Computed values

PtCu2Al (Fm-3m) was studied in PET-OMAD-S (machine-learned potential), where its cell volume per atom equals 12.9 Å³/atom.

SrAlGeH (P3m1) (+1% isotropic strain within the (0001) plane) was studied in PBEsol, where its cell volume per atom equals 19.0 Å³/atom.

Within LDA, half-Heusler TiCoAs (F-43m) is found to have a cell volume per atom of 13.8 Å³/atom.

Within PET-OMAD-S (machine-learned potential), pyrite-type palladium diantimonide is found to have a cell volume per atom of 22.5 Å³/atom. In the lab, it shows a volume of 22.51 Å³/atom (diffraction).

Within PBE, IrO2 (iridium dioxide) (P42/mnm) is found to have a cell volume per atom of 10.8 Å³/atom. In the lab, it shows a volume of 10.68 Å³/atom (diffraction).

Within PBE, CuSn3 (P4/mmm) is found to have a cell volume per atom of 23.4 Å³/atom.

Within bond-order (force field), Cd2TeSe (Cm) is found to have a cell volume per atom of 30.6 Å³/atom.

ordered CdS0.5Se0.5 (P-4m2) (-1.6% isotropic strain within the (001) plane) was studied in Stillinger-Weber (force field), where its cell volume per atom equals 25.7 Å³/atom.

Within PBEsol, CsCl-type PdIn is found to have a cell volume per atom of 17.1 Å³/atom.

BaB2H2 (P-3m1) was studied in PBEsol, where its cell volume per atom equals 10.9 Å³/atom.

Within PBEsol, ordered Mg0.5Cd0.5S (P3m1) is found to have a cell volume per atom of 23.7 Å³/atom.

Within rev-vdW-DF2, BAs (boron arsenide) (P-6m2) is found to have a cell volume per atom of 18.5 Å³/atom. In the lab, BAs (F-43m) shows a volume of 13.63 Å³/atom (diffraction).

Within r²SCAN, CsCl-type AuMg is found to have a cell volume per atom of 17.5 Å³/atom. Measurements on it find a volume of 17.48 Å³/atom (diffraction).

La3CdHg2 (P-3m1) was studied in PBEsol, where its cell volume per atom equals 28.4 Å³/atom.

Within WC, In (indium) (I4/mmm) (under 1 GPa) is found to have a cell volume per atom of 25.7 Å³/atom. As measured, In (I4/mmm) at ambient pressure has a volume of 25.49 Å³/atom (diffraction).

Within r2SCAN+D3(BJ), AlB2-type scandium diboride (P6/mmm) is found to have a cell volume per atom of 9.9 Å³/atom. In experiments on it, the volume is 10.08 Å³/atom (diffraction).